First-principles data

Within DFT (LDA), AlBP2 (R3m) is found to have a volume of 15 Å³/atom.
kotulskite (PdTe) (+0.75% biaxial strain in the (0001) plane) was studied in DFT (LDA), where its volume equals 21 Å³/atom. Experiment gives unstrained PdTe (P63/mmc) a volume of 21.17 Å³/atom (diffraction).
hafnium zirconium aluminum nitride (HfZrAlN$_3$) (I4mm) was studied in DFT-PBEsol, where its volume equals 11 Å³/atom.
GeSiO$_4$ (I$\bar{4}$) was studied in PET-OMAD-S (machine-learned potential), where its volume equals 15 Å³/atom.